Calculated properties

Bi1 O3 Sc1 [No. 156] by DFT-PBEsol => cell volume per atom 13.1 Å3/atom; vs measured: Bi1 O3 Sc1 (C2): volume 13.73 Å³/atom (diffraction)
C2 Si1 Ti1 [No. 186] by GLLB-SC => orientationally averaged effective hole mass (harmonic average) 0.922 m_0
B1 Ga5 N3 P3 [No. 8] by MACE-MPA-0 (machine-learned potential) (remark: without LO-TO splitting) => highest-frequency Γ mode without LO–TO splitting 645 cm⁻¹
In2O3 [P3121], -1% biaxial strain in the (11-20) plane by r2SCAN+rVV10 => conduction-band effective mass 0.14 m_0; vs measured: unstrained In2O3 (Ia-3): electron mass 0.3 m_e (crystalline)
S2 Sc1 Tl1 [No. 194], [0001], [1-100] shear strain component = +3.6% by DFT-HSE06 => calculated band-gap energy 1.42 eV; vs measured: unstrained S2 Sc1 Tl1 (P63/mmc): band gap 1.51 eV (optical)
BaZrS2 [R-3m], +2.25% uniaxial strain along [1-100] by DFT-PBE => near-Fermi-level density of states (DOS, window half-width ≈ 0.2 eV) 0.510 states/eV per atom, average band velocity magnitude at EF 3.685 10⁵ m/s, energy relative to the unstrained structure 2.186 meV per atom, tension-positive uniaxial stress 1.452 GPa
H1 Li1 O6 P2 [No. 155] by DFT-PBEsol => cell length a 4.446 Å, lattice parameter c 11.82 Å, density ρ 4.085 g/cm3, average nearest-neighbor distance 1.643 Å
Hf3 N8 Sn3 [No. 166] by HSE06@PBE => calculated band-gap energy 1.33 eV
Au2 Sr1 [No. 191], biaxially strained by -1.5% in the (0001) plane, cell otherwise fixed by DFT-PBE => lowest zone-center optical phonon frequency (negative if imaginary) 45.72 cm⁻¹
SiGe [Pmm2], +3% biaxial strain in the (001) plane by DFT (LDA) => cell length a 4.023 Å, b 12.06 Å, lattice parameter c 5.355 Å, density ρ 3.863 g/cm3, average nearest-neighbor distance 2.397 Å, shortest Ge nearest-neighbour distance 2.408 Å
InGaAl2Sb4 [Cm] by PET-OMat-S (machine-learned potential) => cell volume per atom 31.6 Å3/atom
tetragonal perovskite SrSnO3, external pressure of 7.5 GPa by MACE-MPA-0 (machine-learned potential) => cell volume per atom 13.1 Å3/atom; vs measured: SrSnO3 (Pnma) at ambient pressure: volume 13.07 Å³/atom (diffraction)
Al1 N1 O4 [No. 154] by HSE06@PBE => calculated minimum vertical band gap 7.928 eV
Si6 Ta1 W1 Zr1 [No. 3] by DFT-r2SCAN => formation enthalpy -0.39 eV atom⁻¹
As1 Br2 Pb2 Rb1 [No. 187] by DFT-r2SCAN => formation enthalpy -1.01 eV atom⁻¹
As1 Ga3 Sb2 [No. 44] by RPBE => cell volume per atom 29.4 Å3/atom
Bi1 Lu2 P1 [No. 166] by DFT-PBEsol => near-Fermi-level density of states (DOS, window half-width ≈ 0.2 eV) 0.332 states/eV per atom, average band velocity magnitude at EF 5.534 10⁵ m/s
ordered W0.75Mo0.25S2 [No. 187] by DFT (LDA) (remark: doubtful: it includes the strain energy of another functional's geometry) => formation enthalpy -1.03 eV atom⁻¹
CuAu-ordered Al0.5Ga0.5N [No. 115] by DFT (LDA) => second-order elastic constant C33 290.2 GPa, second-order elastic constant C44 170.2 GPa
ordered Ge0.625Si0.375 [No. 8], +1.5% strain applied along the [100] axis by PET-MAD-S 1.6 (machine-learned potential) => energy relative to the unstrained structure 1.852 meV per atom, tension-positive uniaxial stress 1.860 GPa
Co8 Sn4 Tb3 [No. 186] by DFT-PBE (remark: 4f levels left out) => calculated E_CBM − E_VBM over the mesh k-points only (may exceed the true Eg, taken as 0 if below 0.1 eV) 0.00 eV
Hf1 Ni1 Si2 [No. 123] by PET-OMat-S (machine-learned potential) => second-order elastic constant C44 60.45 GPa, Poisson's ratio from the Hill-averaged bulk and shear moduli 0.322, polycrystalline longitudinal sound velocity 4.925 km s⁻¹, isotropic aggregate VS 2.522 km s⁻¹, Debye temperature from elastic constants 346.2 K
Au3 Ni3 Sn2 [No. 166], +3% isotropic strain within the (10-10) plane by DFT-r2SCAN => lattice parameter c 24.87 Å, density ρ 12.60 g/cm3, average nearest-neighbor distance 2.587 Å, shortest Sn nearest-neighbour distance 2.474 Å, maximum distance from Sn to its first-shell neighbors 2.994 Å, lattice strain perpendicular to the (10-10) planes -3.844 %
rock-salt YN [No. 225] by DFT-PBEsol => B0 172 GPa
Al2 As3 Ga2 Sb1 [No. 115] by SCAN => orientationally averaged effective hole mass (harmonic average) 0.160 m_0
CPb2O6 [C2] by DFT-PBEsol (remark: doubtful: the gap is so narrow that the bands may be crossed or inverted) => calculated band-gap energy 0.13 eV
Cu2 Ga1 In1 O4 [No. 164], [1-100], [0001] shear strain component = +1.12% by DFT-PBEsol => energy relative to the unstrained structure 0.107 meV per atom, shearing stress 0.253 GPa
Al1 In5 Pt3 [No. 156] by MACE-MPA-0 (machine-learned potential) => second-order elastic constant C44 21.90 GPa
LaLuO3 [P3m1], +3% biaxial strain in the (0001) plane by MACE-MPA-0+D3(BJ) (machine-learned potential) => cell volume per atom 14.6 Å3/atom
Ga2 Li1 Pd1 [No. 123], P4/mmm ordering, 33% unlike pairs by DFT-PBEsol => cell volume per atom 14.3 Å3/atom; vs measured: Ga2 Li1 Pd1 (Fm-3m): volume 13.87 Å³/atom (diffraction)
alpha-GeTe [No. 160] by PET-OMat-S (machine-learned potential) => lowest zone-center optical phonon frequency (negative if imaginary) 98.32 cm⁻¹
B2 ScAg [Pm-3m] by PET-OMAD-S (machine-learned potential) => polycrystalline longitudinal sound velocity 4.421 km s⁻¹, isotropic aggregate VS 2.213 km s⁻¹, Debye temperature from elastic constants 275.4 K